When MgZn2P2 (P-3m1) is calculated with r2SCAN meta-GGA, the mean atomic volume is 17.3 Å³/atom.
We ran GGA-PBEsol on Sc3Mn2P3 (P4/nmm, No. 129) and found that its mean atomic volume is 15.3 Å³/atom.
We ran GGA-PBE on Li8AlAs (R-3m, No. 166) and found that its mean atomic volume is 16.2 Å³/atom.
We ran r2SCAN meta-GGA on Sr2CaCd (P4/mmm, No. 123) and found that its mean atomic volume is 41.2 Å³/atom.
We ran r²SCAN+rVV10 on Rb5Sc3Sb2Se10 (C2/m, No. 12) and found that its mean atomic volume is 28.4 Å³/atom.
We ran r2SCAN meta-GGA on TiAu2Cd (Fm-3m, No. 225) and found that its mean atomic volume is 17.6 Å³/atom.
When MAX-phase Ta2GaC is calculated with r2SCAN meta-GGA, the mean atomic volume is 14.2 Å³/atom.
We ran r2SCAN meta-GGA on Ca3SeS2 (P-3m1, No. 164) and found that its mean atomic volume is 24.1 Å³/atom.
We ran r2SCAN meta-GGA on NaFe2O2N (Cmc2_1, No. 36) and found that its mean atomic volume is 12.8 Å³/atom.
When Pb2GaTaO6 (Fm-3m, No. 225) (spin polarisation off) is calculated with r2SCAN meta-GGA, the mean atomic volume is 12.5 Å³/atom.
We ran r2SCAN meta-GGA on KCl3 (potassium trichloride) (Pccm, No. 49) and found that its mean atomic volume is 31.4 Å³/atom.
We ran r²SCAN+rVV10 on α-platinic oxide (P-3m1, No. 164) and found that its mean atomic volume is 11.3 Å³/atom.
When ordered Cs0.75Na0.25Sn (Cmcm, No. 63) is calculated with GGA-PBE, the mean atomic volume is 50.4 Å³/atom.
We ran r2SCAN meta-GGA on MnFeBe4 (F-43m) and found that its mean atomic volume is 8.7 Å³/atom.
We ran r²SCAN+rVV10 on Li2ZnSiS4 (Pmn2_1, No. 31) and found that its mean atomic volume is 19.0 Å³/atom.
We ran r2SCAN meta-GGA on LiOsGe (Pnma, No. 62) and found that its mean atomic volume is 15.7 Å³/atom.
We ran r2SCAN meta-GGA on EuPtSb (Pnma, No. 62) and found that its mean atomic volume is 23.4 Å³/atom.
When TaB2 (P6/mmm) is measured, the volume is 8.93 Å³/atom (diffraction). When TaB2 (tantalum diboride) (P6_3/mmc, No. 194) is calculated with r2SCAN meta-GGA, the mean atomic volume is 9.7 Å³/atom.
We ran r²SCAN+D4 on GeAs (germanium monoarsenide) (P6_3mc, No. 186) and found that its mean atomic volume is 23.1 Å³/atom.
When K3OCl (R-3c) is calculated with GGA-PBE, the mean atomic volume is 28.1 Å³/atom.
When ScZr2Si3 (Cmcm, No. 63) is calculated with GGA-PBE, the mean atomic volume is 17.8 Å³/atom.
When Ca3Cu2Be2P4 (P-3m1, No. 164) is calculated with HSE06 hybrid DFT, the mean atomic volume is 17.6 Å³/atom.
We ran r2SCAN meta-GGA on PtSiS (P2_1, No. 4) and found that its mean atomic volume is 16.6 Å³/atom.
As measured, FeVMoO7 (P-1) has a volume of 14.30 Å³/atom (153 K, diffraction). We ran GGA-PBE on FeVMoO7 (Cc, No. 9) and found that its mean atomic volume is 29.0 Å³/atom.